DFT (r2SCAN) run on K2ZnO2 [Ibam] finished: energy of formation = -1.48 eV per atom
DFT (r2SCAN) run on CaAuF5 [P-1], -1% isotropic strain within the (001) plane finished: lattice constant a = 4.246 Å, lattice constant c = 5.987 Å, density = 4.705 g/cm³, mean distance to the nearest neighbour = 1.984 Å, shortest distance from F to its first shell of neighbours = 1.925 Å, longest distance from F to its first shell of neighbours = 2.123 Å
PET-OMat-S (machine-learned potential) run on TiCoPtAl [I-4m2] finished: shear modulus (Hill average) = 66.10 GPa, Young's modulus (Hill average) = 176.7 GPa, elastic constant C11 = 217.5 GPa, elastic constant C12 = 147.9 GPa, elastic constant C13 = 159.5 GPa, elastic constant C33 = 262.9 GPa
DFT (r2SCAN) run on V5Ru [Cmmm], +1.5% biaxial strain in the (100) plane finished: longest distance from V to its first shell of neighbours = 3.054 Å, strain normal to the (100) plane = -1.916 %
DFT (r2SCAN) run on ordered In0.25Ga0.5Al0.25As [I-42m] finished: energy of formation = -0.47 eV per atom
DFT (PBEsol) run on SrPb5Te6 [C2/m], under 4.5 GPa pressure finished: lowest optical phonon at the zone centre (negative if imaginary) = 32.15 cm⁻¹
SCAN+rVV10 run on rock-salt MgSe [Fm-3m], -1.5% [111] uniaxial strain finished: volume = 20.0 Å³ per atom
hybrid DFT (HSE06) run on LiCaRuGa3 [R3m] (remark: without LO-TO splitting) finished: top optical phonon = 360 cm⁻¹
DD-r²SCANH run on Ba2AgO2F [R-3m] finished: theoretical band gap = 5.13 eV
r²SCAN+D3(BJ) run on RuGa2 [P4/mmm] finished: density of states within about 0.4 eV of the Fermi level = 0.360 states/eV per atom
MS1 run on Pd3Au [I4/mmm], under 4 GPa pressure finished: theoretical band gap = 0.00 eV
PET-OMAD-S+D3(BJ) (machine-learned potential) run on PdGeS4 [P-1] finished: highest zone-centre vibration of the computed cell = 353.7 cm⁻¹
DFT (PBEsol) run on V4InGaC2 [P-6m2] finished: theoretical band gap = 0.00 eV
HISS run on MoAs2 [C2/m], -0.8% biaxial strain in the (001) plane finished: volume = 16.1 Å³ per atom [expt.: unstrained MoAs2 (C2): volume = 16.77 Å³/atom (diffraction)]
DFT (PBEsol) run on B2NP [P3m1], +3% biaxial strain in the (11-20) plane finished: theoretical smallest direct gap = 0.408 eV
DFT (PBEsol) run on Mg2ZnN2 [I4/mmm], under 4 GPa pressure finished: volume = 11.5 Å³ per atom
DFT (PBEsol) run on MgHg2Zn3S6 [P3m1], under 1.5 GPa pressure finished: volume = 21.2 Å³ per atom
DFT (r2SCAN) run on Ba2HgO2Cl2 [C2/m] (remark: doubtful) finished: hole mass (harmonic mean over directions) = 2.876 m_e
HSEsol run on Sr4As2HBr [R-3m] finished: theoretical band gap = 2.09 eV
DFT (r2SCAN) run on In2Ga4PAs5 [Pmm2], -3.6% [001] uniaxial strain finished: volume = 23.8 Å³ per atom
PET-OMat-S (machine-learned potential) run on Ag4Zn2Ga [Cmmm] finished: energy of formation = 0.00 eV per atom
SevenNet-l3i5 (machine-learned potential) run on RbCa2BO3Br2 [R32] finished: shear modulus (Hill average) = 4.74 GPa, Young's modulus (Hill average) = 12.19 GPa, elastic constant C11 = 36.84 GPa, elastic constant C12 = 15.60 GPa, elastic constant C13 = 6.88 GPa, elastic constant C33 = 4.28 GPa
AM05 run on PdTe2 [P-3m1], -2.25% [0001] uniaxial strain, lateral dimensions fixed (remark: without LO-TO splitting) finished: top optical phonon = 183 cm⁻¹
DFT-LDA run on RhCu2Al4 [Cmmm] finished: energy of formation = -0.48 eV per atom
HSEsol run on ZnYSn2 [P4/mmm] finished: bulk modulus = 72 GPa
DFT (r2SCAN) run on Hf2TiPt9 [P-3m1], -0.75% biaxial strain in the (0001) plane finished: strain normal to the (0001) plane = 0.542 %
mBEEF run on Ta4WC2N3 [P3m1] finished: density of states within about 0.2 eV of the Fermi level = 0.254 states/eV per atom
PET-OMat-S (machine-learned potential) run on Sc2NbVO7 [Cm] finished: elastic Debye temperature = 461.0 K
DFT (PBEsol) run on ordered Rb2Se0.5Te0.5 [P4/mmm] finished: mean electron mass = 0.30 electron masses
SCAN run on Si5Sn [I-4m2] finished: theoretical band gap = 0.50 eV
r²SCAN+D3(BJ) run on Mg2HgZnTe4 [Pmm2], +1.6% biaxial strain in the (100) plane finished: volume = 32.8 Å³ per atom
hybrid DFT (HSE06) run on Hg3Te2Cl2 [I213] finished: energy of formation = -0.50 eV per atom